Calculated properties

Formula; Symmetry; System; Theory; Remark; Result; experimental value
rhombohedral MoAsF; R3m; -; PBE+D3(BJ); -; "lattice parameter along the a axis 3.031 Å; unit-cell parameter c 18.05 Å; ρ_calc 6.586 g cm⁻³; mean nearest-neighbour (NN) spacing 2.306 Å; minimum first-shell coordination distance d_min of As 2.533 Å; longest As bond length in the first coordination shell 2.533 Å"; -
monoclinic Sn₂GeSiO₈; C2; -0.5% biaxial strain in the (001) plane; PBEsol; -; "lattice parameter along the a axis 7.005 Å; unit cell dimension b 6.993 Å; unit-cell parameter c 7.684 Å; ρ_calc 4.113 g cm⁻³; mean nearest-neighbour (NN) spacing 1.742 Å; minimum first-shell coordination distance d_min of Si 1.639 Å"; -
orthorhombic ordered Hf₀.₂₅Zr₀.₇₅O₂; Amm2; -; r2SCAN; -; electron band mass 0.87 mₑ; -
monoclinic strontium magnesium manganese fluoride (Sr₂Mg₂MnF₁₀); C2/m; -; PBE+U; -; maximum spin magnetic moment on a single atom 4.670 μ_B; -
trigonal lithium rhodium scandium oxide (Li₂RhScO₄); P-3m1; at 5 GPa; HSE06; -; calculated minimum direct energy gap 3.279 eV; -
baddeleyite-type titania; -; +4.5% shear strain between [001] and [010]; r2SCAN; -; "strain energy per atom 4.438 meV atom⁻¹; stress in shear 3.189 GPa"; -
monoclinic SnCSi₂O₈; C2; -; HSE06@PBE; -; calculated minimum direct energy gap 4.780 eV; -
rhombohedral Ta₇Co₆ intermetallic; R-3m; +0.75% shear strain between [0001] and [11-20]; SevenNet-0 (machine-learned potential); -; "strain energy per atom 0.047 meV atom⁻¹; stress in shear 0.140 GPa"; -
orthorhombic TiNiAl₂ intermetallic; Pmc2₁; +3% biaxial strain in the (100) plane; r2SCAN; -; density of electronic states g(E) within roughly 0.2 eV on either side of the Fermi level 0.760 states/eV per atom; -
tetragonal Fe₃Co₂Ni intermetallic; P4/mmm; -1% biaxial strain in the (100) plane; PBE; doubtful; total magnetic moment per atom 2.08 μ_B/atom; -
hexagonal manganese mononitride; P6₃mc; -1% biaxial strain in the (0001) plane; PBEsol; -; "lattice parameter along the a axis 2.884 Å; unit-cell parameter c 5.228 Å; ρ_calc 6.079 g cm⁻³; mean nearest-neighbour (NN) spacing 1.835 Å; minimum first-shell coordination distance d_min of Mn 1.835 Å; longest Mn bond length in the first coordination shell 1.838 Å"; -
calcium tin oxide (CaSn₃O₄); -; 2D sheet, on the lattice of PbSn3O4; PBE; doubtful; E_vac − E_CBM 3.47 eV; -
PtSn4; Ccce; +0.75% biaxial strain in the (001) plane; AM05; -; volume per atom 23.6 Å³ per atom; unstrained PtSn4 (Ccce): volume = 23.39 Å³/atom (diffraction)
orthorhombic magnesium zinc oxide (MgZn₆O₇); Imm2; +1% biaxial strain in the (001) plane; MACE-MPA-0 (machine-learned potential); -; volume per atom 12.4 Å³ per atom; -
trigonal beryllium zinc sulfide (BeZn₃S₄); P3m1; -; PET-MAD-S 1.6+D3(BJ) (machine-learned potential); -; bulk elastic modulus 82 GPa; -
WAsBr; -; sheet, +0.5% biaxial strain in its plane; PET-OMAD-S (machine-learned potential); without LO-TO splitting; highest Γ-point phonon frequency 257 1/cm; -